W3MoO12 in I4mm, at p = 12 GPa / MS2 (remark: doubtful) / conduction-band effective mass: 0.24 m_0
SrCuSF in P4/nmm, -1.2% uniaxial strain along [001] / DFT-PBEsol / theoretical lowest direct bandgap: 1.669 eV; vs experiment: unstrained SrCuSF (P4/nmm): band gap 3.1 eV
MnCo3Al2 in P-3m1 / DFT-PBEsol / net magnetic moment μ: 0.68 μB/atom
Sn2HfS4Se2 in C2/m / r2SCANh / theoretical lowest direct bandgap: 1.470 eV
AuInO2 in P63/mmc, at the lattice parameters of AuBiO2 / DFT-PBEsol / theoretical bandgap: 0.00 eV
CuAlSiTe4 in I-4, (001) biaxial strain, ε = -2% / WC / theoretical bandgap: 1.08 eV
Ni12AlP3 in P4/mmm, (100) biaxial strain, ε = -0.8% / DFT-r2SCAN / lattice constant c: 13.78 Å / theoretical density: 8.233 g cm⁻³ / nearest-neighbor distance averaged over all atoms: 2.394 Å / minimum first-shell distance around Ni: 2.341 Å / first-shell Ni bond distance (max.): 2.526 Å / lattice strain Δd/d_0 of the (100) planes: 0.865 %
double perovskite MgLa2GeO6, (0001) biaxial strain, ε = -3% / DFT-r2SCAN / average in-plane stress (tensile positive): -11.95 GPa
NbRuNiSi3 in R3m / DFT-r2SCAN / average volume per atom: 15.1 Å³ per atom
TaZnIn2 in P4/mmm / BEEF-vdW / lowest q = 0 optical phonon frequency ν_opt (minus sign if imaginary): 91.66 cm-1
Pt3Au8 in C2/m / DFT-r2SCAN / theoretical density: 19.33 g cm⁻³ / nearest-neighbor distance averaged over all atoms: 2.852 Å / a: 9.049 Å / unit-cell parameter b: 4.102 Å / lattice constant c: 10.40 Å / interaxial angle β in the conventional cell: 105.9 deg
Zr3S5Se in R3 / sX-LDA / theoretical lowest direct bandgap: 1.771 eV
copper(II) aluminate spinel, -1% uniaxial deformation along [111] / MACE-MPA-0 (machine-learned potential) / average volume per atom: 9.7 Å³ per atom; vs experiment: unstrained CuAl2O4 (Fd-3m): volume 9.33 Å³/atom (diffraction)
W3GaC2 in P63/mmc, at 8 GPa / DFT-r2SCAN / DOS within ~0.4 eV of E_F: 0.575 states/eV per atom
magnesium metagermanate in R3, (0001) biaxial strain, ε = -1.2% / rigid-ion Morse (force field) / average volume per atom: 9.5 Å³ per atom; vs experiment: unstrained MgGeO3 (C2/c): volume 10.88 Å³/atom (293 K, diffraction)
BaSn in P4/mmm / DFT-PBEsol / formation energy per atom: -0.62 eV atom⁻¹
thallium antimony ditelluride in R3m / DFT-r2SCAN / formation energy per atom: -0.24 eV atom⁻¹
1T-titanium(IV) selenide, -0.75% uniaxial deformation along [1-100] / DFT (LDA) / DOS within ~0.2 eV of E_F: 0.337 states/eV per atom / Fermi velocity averaged over the Fermi surface: 3.700 10⁵ m/s
RaPtCl6 in R-3m, under biaxial strain of +1.5% in the (0001) plane, other dimensions fixed / DFT-HSE06 / theoretical lowest direct bandgap: 3.090 eV / median optical transition energy: 8.927 eV / elastic strain energy: 0.410 meV/atom / average in-plane stress (tensile positive): 0.322 GPa
Sn2Pb3Se2Te3 in Imm2 / PET-OMAD-S (machine-learned potential) / average volume per atom: 30.5 Å³ per atom
ZrW3O8 in Cm / MACE-MPA-0 (machine-learned potential) (remark: doubtful: it relaxed to a cell whose proportions differ from the given one's by over 8%) / Voigt–Reuss–Hill shear modulus: 33.79 GPa / Young's modulus (Voigt–Reuss–Hill average): 93.28 GPa / ν_VRH: 0.380 / longitudinal sound speed in the polycrystalline material: 4.919 km/s / speed of sound (shear waves, polycrystal): 2.164 km/s / Debye temperature from elastic wave velocities: 296.4 K
CoNi2InSb in P-6m2, +1.5% uniaxial deformation along [1-100] / OFR2 / DOS within ~0.2 eV of E_F: 0.889 states/eV per atom
Ru3Cu2Al5 in P2/m / LAK (remark: doubtful: it includes the strain energy of another functional's geometry) / formation energy per atom: -0.65 eV atom⁻¹
Ga4Al3SbAs6 in R3m / SevenNet-l3i5+D3(BJ) (machine-learned potential) / formation energy per atom: -0.31 eV atom⁻¹
BeCu2GeTe4 in I-4 / PET-OMAD-S+D3(BJ) (machine-learned potential) / c44: 37.69 GPa / ν_VRH: 0.311 / longitudinal sound speed in the polycrystalline material: 4.017 km/s / speed of sound (shear waves, polycrystal): 2.105 km/s / Debye temperature from elastic wave velocities: 242.2 K
Sc2CrAu9 in P4/mmm / PET-OMat-S (machine-learned potential) / formation energy per atom: -0.32 eV atom⁻¹
Zr4Au in C2/m / PET-OMAD-S (machine-learned potential) / lowest q = 0 optical phonon frequency ν_opt (minus sign if imaginary): 69.29 cm-1
Zr5CdPb3 in P63/mcm, (0001) biaxial strain, ε = -0.5% / MACE-MPA-0 (machine-learned potential) / average volume per atom: 23.0 Å³ per atom
selenious anhydride in Pmc21, (010) biaxial strain, ε = -2% / DSH / threshold energy for strong absorption (10 per micrometer): 6.891 eV / reflectivity at 589 nm: 10.13 % / RI at 589 nm: 1.934 / extinction coefficient k at 589 nm: 0.000 / RI at 193 nm: 2.509 / extinction coefficient k at 193 nm: 0.000; vs experiment: unstrained SeO2 (P42/mbc): refractive index 1.76 (at 589 nm)
Mo3Co3Cu in R3m / N12 / DOS within ~0.2 eV of E_F: 1.123 states/eV per atom / spin polarization near the Fermi level: -4.63 % / maximum local spin moment: 0.729 μ_B
titanium monoboride in I41/amd / DFT-r2SCAN / theoretical density: 4.614 g cm⁻³ / nearest-neighbor distance averaged over all atoms: 2.101 Å / a: 3.149 Å / lattice constant c: 17.03 Å / mean Ti-site bond distance (CN = 7): 2.370 Å; vs experiment: TiB (Pnma): density 4.565 g/cm³ (X-ray density)
Pd8Sn3Pb in Pm, -3% uniaxial deformation along [100] / DFT-r2SCAN (remark: doubtful: two programs disagree under PBEsol) / first-shell Pd bond distance (max.): 3.290 Å